## lead-zinc melilite (ZnPb₂Si₂O₇)
vdW-DF3-opt2 results
volume: 14.3 Å³/atom

## AcCBr (C2/m)
r2SCAN+rVV10 results
volume: 27.4 Å³/atom

## BaLaAl6 (Pmma)
r²SCAN results
volume: 24.2 Å³/atom

## YSeF (Pmmn)
HSE06+D3 results
volume: 23.0 Å³/atom
experiment: YSeF (Pnma): volume 21.28 Å³/atom (diffraction)

## Ca₅Sb₃Cl (P6₃/mcm)
r²SCAN results
volume: 28.1 Å³/atom

## ZnCuS₂ (P-3m1)
r²SCAN results
volume: 18.3 Å³/atom

## CsAs4O6I (P6/mmm)
vdW-DF3-opt2 results
volume: 19.8 Å³/atom

## PdMgLi (P4/nmm)
r²SCAN results
volume: 16.1 Å³/atom

## ZnCa₅O₆ (C2/m)
r²SCAN results
volume: 13.1 Å³/atom

## RhIrGa2 (P4/mmm)
LDA results
volume: 13.3 Å³/atom

## Ru2CuAl3 (P4/mmm)
LDA results
volume: 12.8 Å³/atom

## rutile-type ZrO₂
r2SCAN+rVV10 results
volume: 12.8 Å³/atom
experiment: ZrO2 (P21/c): volume 11.72 Å³/atom (diffraction)

## Mg₄Ba₃Si₄ (I4/mmm)
GGA-PBE results
volume: 26.3 Å³/atom

## CuBaN (C2/c)
r2SCAN+rVV10 results
volume: 20.3 Å³/atom
experiment: volume 20.67 Å³/atom (diffraction)

## KOs2B2 (I4/mmm)
r²SCAN results
volume: 18.5 Å³/atom

## NbO2F (Pma2)
r2SCAN+D4 results
volume: 15.0 Å³/atom

## Ir₃Li (P-3m1)
r2SCAN+rVV10 results
volume: 13.8 Å³/atom
experiment: Ir3Li (Imm2): volume 13.57 Å³/atom (diffraction)

## AlCuP₂S₆ (P-3)
HSE06+D3 results
volume: 18.9 Å³/atom

## Cs₃MgP₃H₄O₄ (P-1)
r²SCAN results
volume: 22.5 Å³/atom

## Mg₂Sc (P6₃/mmc)
r²SCAN results
volume: 23.3 Å³/atom

## K2Cu2Te5 (Cmcm)
r2SCAN+rVV10 results
volume: 28.9 Å³/atom

## Ga₃Pt₂Ac (Cmcm)
r²SCAN results
volume: 19.5 Å³/atom

## o'-P₂O₅
r²SCAN results
volume: 11.7 Å³/atom
experiment: volume 11.50 Å³/atom (233 K, diffraction)

## HfSeS (I4/m)
r2SCAN+rVV10 results
volume: 26.6 Å³/atom

## TiMgF₆ (R-3)
r²SCAN results
volume: 13.2 Å³/atom

## AlB2-type ZrB₂
r²SCAN results
volume: 10.3 Å³/atom
experiment: volume 10.18 Å³/atom (diffraction)

## CuBi₂TlS₄ (Cm)
r²SCAN results
volume: 25.2 Å³/atom

## Hf₄Ge₅Te₃ (C2/m)
r²SCAN results
volume: 20.7 Å³/atom

## B-Ta₂O₅ (C2/c)
r²SCAN results
volume: 12.0 Å³/atom
experiment: Ta2O5 (Pmmm): volume 12.73 Å³/atom (diffraction)

## TlI (I4/mmm)
r2SCAN+rVV10 results
volume: 68.6 Å³/atom
experiment: TlI (Pm-3m): volume 36.99 Å³/atom (diffraction)

## BaCeN2 (P63/mmc)
r²SCAN results
volume: 18.4 Å³/atom

## Hf₂N₂Te (I4/mmm)
r2SCAN+rVV10 results
volume: 16.9 Å³/atom